ZrSnTeS3, sheet by DFT (LDA) -> calculated band-gap energy 0.00 eV
HgClI (P2_1/m) by r2SCAN+rVV10 -> bulk modulus K 11 GPa
Fe6BN2 (P-31m), at 15 GPa by DFT-r2SCAN -> calculated band-gap energy 0.00 eV
NdSb2O4Cl (P4/mmm) by BEEF-vdW -> largest atomic spin magnetic moment 2.863 μB
Al2VTi3N2 (P-6m2) by MACE-MPA-0 (machine-learned potential) -> speed of sound (shear waves, polycrystal) 4.995 km/s, ΘD (elastic) 704.2 K
wadsleyite (magnesium orthosilicate), at 10 GPa by DFT-HSE06 -> calculated band-gap energy 7.01 eV [experiment: Mg2SiO4 (forsterite, Pnma) at ambient pressure: band gap 8.7 eV (300 K, normal-incidence specular reflectance)]
Ga3In5Te4Se4 (P3m1), at 4 GPa by vdW-DF-C09 (remark: doubtful: the gap is so narrow that the bands may be crossed or inverted) -> calculated Eg^dir 0.079 eV
Sr2Au6In (Fm-3m), at 1.5 GPa by r2SCAN-L -> density of electronic states g(E) within roughly 0.2 eV on either side of the Fermi level 0.237 states/eV per atom
PbSn2Ti3Zr3 (P-62m) by optB88-vdW (remark: doubtful: it includes the strain energy of another functional's geometry) -> ΔHf -0.29 eV per atom
Sn2CoAu4S7 (C2) by DFT-r2SCAN (remark: not the ground state) -> magnetization M 0.21 μB/atom
RbCaH3 (Pm-3m), +0.8% biaxial strain in the (001) plane by PBEsol+D3(BJ) -> cell volume per atom 17.3 A^3/atom [experiment: unstrained RbCaH3 (Pm-3m): volume 18.80 Å³/atom (diffraction)]
Pd3Ba2O5 (Cmmm), at 20 GPa by DFT-PBEsol -> cell volume per atom 13.2 A^3/atom